Formula, Space group, System, Functional, Average volume per atom [Å^3/atom], experimental value
SiC, Cmmm, +0.8% biaxial strain in the (001) plane, HSE06+D3(BJ), 14.3, unstrained SiC (R3m): volume 10.36 Å³/atom (diffraction)
indium gallium zinc oxide, R3m, -3% biaxial strain in the (11-20) plane, r²SCAN, 11.4, -
Nb3Zn, Pm-3n, -, r²SCAN, 17.1, -
Y2Br4ICl, Cm, -, r2SCAN+D3(BJ), 35.7, -
MgZn2SeTeS, Cm, -, HSE06, 25.0, -
WRh2Al, I4/mmm, -, r²SCAN, 14.2, -
Ca2MgSbBi, Cmc21, -, r2SCAN+D4, 30.2, -
YFe2GeSi, I4mm, +0.75% biaxial strain in the (001) plane, PBEsol, 15.0, -
Ca2CuZn6, P-3m1, -, HSE06, 18.9, -
Ti2VCu, P42/mmc, -, HSE06, 14.4, -
Au2GeTe3, Imm2, -, PBEsol, 29.8, -
TiPt5, Cmmm, -, SevenNet-l3i5 (machine-learned potential), 15.5, -